Task: estimate the r²SCAN result for orthorhombic Nb₁₁Ta intermetallic (Cmmm) (pressure: 3 GPa).
Answer: average volume per atom 17.7 Å³/atom

Q: What does PET-OMat-S (machine-learned potential) give for tetragonal TiPt₇ intermetallic (I4/mmm)?
A: The average volume per atom is 15.5 Å³/atom.

Task: estimate the PET-OMAD-S (machine-learned potential) result for Hf₂CS MAX phase.
Answer: average volume per atom 14.5 Å³/atom

In the lab, CH6N4O4 (P21/c) shows a volume of 9.09 Å³/atom (296 K, diffraction).
Task: estimate the PBEsol+D3 result for CH6N4O4 (P21/c).
Answer: average volume per atom 8.0 Å³/atom

Q: What does optPBE-vdW give for tetragonal zirconium iridium copper silicide (Zr₂Ir₃CuSi₄) (P4̄m2)?
A: The average volume per atom is 16.0 Å³/atom.

Q: What does AM05 give for trigonal strontium ruthenium oxide (SrRu₂O₆) (P3̄1m)?
A: The average volume per atom is 13.6 Å³/atom.

Task: estimate the r2SCAN+rVV10 result for trigonal niobium titanium tin sulfide (NbTi₂SnS₈) (P3m1).
Answer: average volume per atom 20.6 Å³/atom

Q: What does r2SCAN+rVV10 give for hexagonal MnGa₂Al₆ intermetallic (P6̄2m)?
A: The average volume per atom is 15.3 Å³/atom.

Task: estimate the PBEsol result for triclinic silver gold tin antimonide (AgAu₅Sn₄Sb₄) (P1̄).
Answer: average volume per atom 23.8 Å³/atom

Q: What does HSEsol give for tetragonal niobium tungsten germanide (Nb₂WGe₂) (P4/mbm)?
A: The average volume per atom is 15.7 Å³/atom.

Task: estimate the MACE-MPA-0 (machine-learned potential) result for monoclinic hafnium tin oxide (Hf₂SnO) (Cc).
Answer: average volume per atom 17.9 Å³/atom

Q: What does r²SCAN give for orthorhombic gold tantalum sulfide (AuTaS₃) (Cmcm)?
A: The average volume per atom is 18.6 Å³/atom.

Task: estimate the r2SCAN+SOC result for monoclinic lithium lutetium niobium oxide (LiLu₂NbO₆) (P2₁/c) (-1.6% equibiaxial strain in (010)).
Answer: average volume per atom 11.3 Å³/atom

Q: What does PBEsol give for tetragonal CaFeSn intermetallic (P4/nmm)?
A: The average volume per atom is 22.2 Å³/atom.

Q: What does PET-OMat-S (machine-learned potential) give for rhombohedral Ag₂Zn₃Al₃ intermetallic (R32)?
A: The average volume per atom is 16.4 Å³/atom.

When VSe (P63/mmc) is measured, the volume is 16.59 Å³/atom (diffraction).
Q: What does PET-OMat-S (machine-learned potential) give for orthorhombic vanadium selenide (VSe) (Cmcm) (remark: doubtful: it relaxed to a cell whose proportions differ from the given one's by over 8%)?
A: The average volume per atom is 17.9 Å³/atom.

Q: What does r²SCAN give for orthorhombic CaRuIn intermetallic (Pnma)?
A: The average volume per atom is 21.9 Å³/atom.

Task: estimate the HSE06 result for hexagonal magnesium lanthanum zinc antimonide (Mg₂LaZnSb₃) (P6₃/mmc).
Answer: average volume per atom 30.2 Å³/atom

When CuMoO4 (P-1) is measured, the volume is 11.13 Å³/atom (diffraction).
Q: What does rVV10 give for monoclinic copper molybdenum oxide (CuMoO₄) (C2/c)?
A: The average volume per atom is 12.1 Å³/atom.

Q: What does HSE06+D3 give for orthorhombic CTe₂ (Pnma)?
A: The average volume per atom is 38.2 Å³/atom.

Task: estimate the PBEsol result for orthorhombic FeCo₃ intermetallic (Pmmn) (pressure: 7.5 GPa).
Answer: average volume per atom 9.9 Å³/atom

Q: What does r2SCAN+D3(BJ) give for trigonal ordered Hf₀.₈Zr₀.₂S₁.₂Se₀.₈ (P3m1)?
A: The average volume per atom is 23.4 Å³/atom.

Task: estimate the r²SCAN result for Tl2Al3P3S3 (Pmm2).
Answer: average volume per atom 23.8 Å³/atom

Q: What does LDA give for CSi4 (I41/amd)?
A: The average volume per atom is 15.4 Å³/atom.

Q: What does PET-OMat-S (machine-learned potential) give for Ba6SiGeO2 (I-42m) (+3% uniaxial strain along [110])?
A: The average volume per atom is 32.4 Å³/atom.

In experiments on unstrained Nb3Pt (Pm-3n), the volume is 16.96 Å³/atom (diffraction).
Task: estimate the PET-OMat-S (machine-learned potential) result for A15 Nb3Pt (Pm-3n) (-2% biaxial strain in the (110) plane).
Answer: average volume per atom 17.2 Å³/atom

Task: estimate the PBEsol+U result for SrLa3Mg4 (P4/mmm).
Answer: average volume per atom 31.0 Å³/atom

Q: What does HSE06 give for Sc4RhCo2Ag (R-3m) (remark: doubtful: a missing or small moment may come from starting with too little spin, or none)?
A: The average volume per atom is 16.6 Å³/atom.

Task: estimate the r²SCAN result for tetragonal copper silicide (Cu₄Si) (I4/m) (-0.5% uniaxial deformation along [110]).
Answer: average volume per atom 11.6 Å³/atom

Q: What does HSE06 give for tetragonal Ti₃Pd₅ intermetallic (P4/mmm) (pressure: 5 GPa)?
A: The average volume per atom is 14.9 Å³/atom.

In experiments on unstrained CaH2 (Pnma), the volume is 11.98 Å³/atom (diffraction).
Q: What does PET-MAD-S 1.6 (machine-learned potential) give for CaH2 (Fm-3m) (-1% biaxial strain in the (001) plane)?
A: The average volume per atom is 12.8 Å³/atom.

Q: What does PET-OMat-S (machine-learned potential) give for tetragonal platinum palladium antimonide (PtPdSb₄) (P4/mmm)?
A: The average volume per atom is 24.3 Å³/atom.